Simulation summary

Compound & Symmetry & Case & Method & Remark & Average volume per atom [Å³ per atom] & expt. \\
\hline
Bi3S4 & R-3m, #166 & under biaxial strain of +0.8% in the (0001) plane & DFT (LDA) & - & 24.8 & - \\
AgCu3Zn4 & P4/mmm & +0.75% uniaxial strain along [001] & DFT (LDA) & - & 12.5 & - \\
C2H6Zn & P21/c, #14 & - & r2SCAN+D3(BJ)-ATM+SOC & - & 9.4 & - \\
VFe3 & Pm-3n, #223 & - & DFT-PBEsol & doubtful & 11.4 & - \\
CdAuF5 & P-1, #2 & under biaxial strain of -0.75% in the (001) plane & DFT-r2SCAN & - & 16.0 & - \\
L12 TiPd3 & Pm-3m & -1.2% biaxial strain in the (111) plane & SevenNet-l3i5 (machine-learned potential) & - & 15.0 & unstrained TiPd3 (Pm-3m): volume = 13.94 Å³/atom (diffraction) \\
WVSiGe3 & C2, #5 & - & DFT-r2SCAN & - & 14.5 & - \\
Ti9Zn3CN2 & P-3m1, #164 & - & MACE-MPA-0 (machine-learned potential) & - & 13.8 & - \\
Sr3ZrFeRuO9 & P3m1, #156 & - & DFT-r2SCAN & doubtful & 12.3 & - \\
Mg3IrAu2 & P4/mmm, #123 & - & DFT (LDA) & - & 15.9 & - \\
Ni3Ga & I4/mmm & +1.5% uniaxial strain along [110] & PET-MAD-S 1.6 (machine-learned potential) & - & 11.1 & - \\
ordered SnSe0.5Te0.5 & Cm, #8 & - & DFT (LDA) & - & 27.4 & - \\
Pd2AgCu3 & I4/mmm, #139 & ordered I4/mmm structure with 56% unlike-atom pairs & EAM (force field) & doubtful: it relaxed to a cell whose proportions differ from the given one's by over 8% & 14.0 & - \\
NaIrS2 & P-3m1, #164 & - & TM & - & 17.7 & - \\
ordered Hf0.5Zr0.5O2 & Pm, #6 & - & MACE-MPA-0 (machine-learned potential) & - & 11.6 & - \\
ZrTa2SiC4 & P3m1, #156 & - & DFT-PBEsol & - & 13.4 & - \\
ScGa2AlN4 & Pm, #6 & pressure: 6 GPa & DFT-PBEsol & - & 11.5 & - \\
Pt4BSi & C2/m, #12 & - & DFT-PBEsol & - & 14.0 & - \\
Ni3PdRu4Bi8 & P-3m1 & - & DFT-r2SCAN & - & 20.5 & - \\
WTiSn2Se8 & C2/m, #12 & under biaxial strain of +1% in the (001) plane & MACE-MPA-0 (machine-learned potential) & - & 26.3 & - \\
Y2TiCoSi2 & P-4m2, #115 & - & DFT-PBEsol & - & 18.3 & - \\
Hf4CdGaN2 & P-6m2 & - & mBEEF & - & 15.7 & - \\
Al3BNP3 & Cm & -1% biaxial strain in the (010) plane & DFT-r2SCAN & - & 15.4 & - \\
ScTe2 & Immm, #71 & +1.5% [010] uniaxial strain & DFT-PBEsol & - & 26.1 & - \\
ZnSnAs2 & Ama2 & - & DFT-r2SCAN & - & 25.3 & ZnSnAs2 (I-42d): volume = 25.04 Å³/atom (diffraction) \\
L12 Pt3Ag & - & +0.75% [111] uniaxial strain & DFT-r2SCAN & - & 15.7 & unstrained Pt3Ag (Pm-3m): volume = 14.83 Å³/atom (diffraction) \\
A15 Cr3Pt & Pm-3n & - & DFT-HSE06 & doubtful: a missing or small moment may come from starting with too little spin, or none & 12.2 & volume = 13.08 Å³/atom (diffraction) \\
Pb3SnS2Se2 & Pmm2, #25 & +1% [100] uniaxial strain & PET-OMAD-S (machine-learned potential) & - & 26.6 & - \\
FeCoAs & P-62m, #189 & - & TM & - & 11.9 & - \\
TaMo2 & P63/mmc & - & vdW-DF3-opt1 & - & 16.8 & - \\
Cs2NaZnF6 & Fm-3m, #225 & under biaxial strain of +0.5% in the (111) plane & PET-OMAD-S (machine-learned potential) & - & 16.3 & - \\
HfAlGa2 & P4/mmm, #123 & - & MACE-MPA-0 (machine-learned potential) & - & 16.9 & - \\